Formula  Space group  Case  Theory  Remark  Volume [Å³/atom]  measured
Ba2AsVO6  P4/mmm  -  PET-OMat-S (machine-learned potential)  -  13.4  -
B2 PdAl  Pm-3m  +0.5% (110) biaxial strain  PBEsol  -  14.3  -
AgSbSe2  R-3m  -  LDA  -  22.4  -
InBi  P4/nmm  +1.2% uniaxial strain along [001]  PBE  -  31.5  unstrained InBi (P4/nmm): volume = 29.88 Å³/atom (diffraction)
B6Sb  R-3m  -  r2SCAN  -  10.4  -
AgTaO3  R-3c  -  MACE-MPA-0 (machine-learned potential)  -  12.5  AgTaO3 (R3c): volume = 12.10 Å³/atom (diffraction)
CdZnTe2  P-4m2  uniaxially strained by -1% along [100]  MACE-MPA-0 (machine-learned potential)  -  33.0  -
TiSiO4  Cmmm  -  MACE-MPA-0 (machine-learned potential)  -  9.3  -
TiZr2TaSe8  C2/m  +1.5% (100) biaxial strain  GFN1-xTB (tight binding)  doubtful: it relaxed to a cell whose proportions differ from the given one's by over 8%  21.7  -
MoWO5  Amm2  -  PET-OMat-S (machine-learned potential)  -  14.1  -
Ba2CaMoO6  I4/m  -  PBEsol  -  14.6  Ba2CaMoO6 (Fm-3m): volume = 14.71 Å³/atom (diffraction)
Ge5Si3  Cm  +2% (001) biaxial strain  LDA  -  22.0  -